Simulation summary

Crystal; Symmetry; Case; Theory; Result; observed
trigonal Be3HgS3Se; No. 156; -; PBE0@PBE; calculated band gap E_g 1.72 eV; -
tetragonal N2SiZr; No. 123; -; MACE-MPA-0 (machine-learned potential); "stiffness matrix element C44 4.61 GPa; Voigt-Reuss-Hill Poisson ratio ν_VRH 0.404"; -
tetragonal Cu3NiRu; No. 107; biaxial ε_∥ = -1.6%, (110) plane; DFT (r2SCAN); out-of-plane strain ε_⊥ for the (110) orientation 2.025 %; -
monoclinic Ag4Ni; No. 12; -; DFT-LDA; mean atomic volume 14.9 A^3/atom; -
ZnRh2O4; Fd-3m; -; DFT (r2SCAN); mean atomic volume 11.1 A^3/atom; volume = 11.12 Å³/atom (diffraction)
orthorhombic Al6As3PSb2; No. 25; under uniaxial strain of +2.4% in the [010] direction, other dimensions fixed; DFT-LDA; calculated direct gap E_g,dir 0.632 eV; -
tetragonal MgMoO6Pb2; No. 87; ε_biax = -3% in the (001) plane, all other strains zero; PET-OMat-S (machine-learned potential); "elastic strain energy 22.30 meV/atom; mean biaxial stress (tension positive) -9.933 GPa"; -
tetragonal Ag2BaSe2; No. 139; -; DFT (PBE); calculated direct gap E_g,dir 0.828 eV; -
wurtzite magnesium telluride; -; biaxial ε_∥ = +1%, (0001) plane; PET-OMat-S (machine-learned potential); mean atomic volume 34.9 A^3/atom; unstrained MgTe (P63mc): volume = 33.00 Å³/atom (diffraction)
orthorhombic niobium digermanide; No. 70; lattice parameters set to NbSi2 values; AM05; total density of states (TDOS) at E_F 0.398 states/eV per atom; -
Ir2PdNiSi4; Pm; +1.5% shear strain between [100] and [010]; rev-vdW-DF2; density of electronic states g(E) within roughly 0.2 eV on either side of the Fermi level 0.268 states/eV per atom; -
BeZnSeTe; P3m1; +0.75% biaxial strain in the (0001) plane; DFT (PBE); softest optical mode frequency at q = 0 (negative if unstable) 59.34 cm-1; -
tetragonal CHf3N2; No. 139; -; r2SCAN+rVV10; density of electronic states g(E) within roughly 0.2 eV on either side of the Fermi level 0.224 states/eV per atom; -
Mg2Cd4S3Se3; P3m1; -; DFT (r2SCAN); m_h* (harmonic average over directions) 0.469 m0; -
hexagonal niobium carbide; No. 194; -; DFT (PBE); "theoretical density 6.596 g/cc; mean nearest-neighbour (NN) spacing 2.138 angstrom; lattice parameter a 3.704 angstrom; unit-cell parameter c 4.447 angstrom; avg. NN distance at the C site (4 neighbors) 2.160 angstrom"; NbC (face-centred cubic, Fm-3m): density = 7.8 g/cm³
tetragonal aluminum vanadate; No. 88; -; DFT (PBEsol); mean atomic volume 9.8 A^3/atom; -
tetragonal Ba2ISb; No. 123; -; PET-OMAD-S (machine-learned potential); mean atomic volume 42.5 A^3/atom; -
δ′-Ti2N; I41/amd; +0.75% biaxial strain in the (001) plane; GFN1-xTB (tight binding); "elastic strain energy 0.902 meV/atom; mean biaxial stress (tension positive) 1.484 GPa"; -
monoclinic Al2GaN3; No. 8; +3% [100] uniaxial strain; PET-MAD-S 1.6 (machine-learned potential); "elastic strain energy 8.967 meV/atom; uniaxial stress (+ tensile, − compressive) 8.796 GPa"; -
Zr3Mn8Si; P3m1; -2.4% uniaxial strain along [0001]; DFT (PBEsol); magnetic moment per atom 0.01 μB/atom; -
gamma-InSe; R3m; at 4.5 GPa; r2SCAN+D3(BJ); calculated direct gap E_g,dir 1.008 eV; InSe (rhombohedral, R3m) at ambient pressure: smallest direct gap = 1.35 eV
PtSSe; -; sheet, +3% biaxial strain in its plane; BLYP; CBM depth below vacuum 4.33 eV; -
Mg2CdZn5O8; Cm; +0.5% biaxial strain in the (001) plane; DFT (r2SCAN); mean atomic volume 12.4 A^3/atom; -
monoclinic Ag5CuSb2; No. 6; -; DFT (PBEsol); avg. NN distance at the Sb site (12 neighbors) 2.957 angstrom; -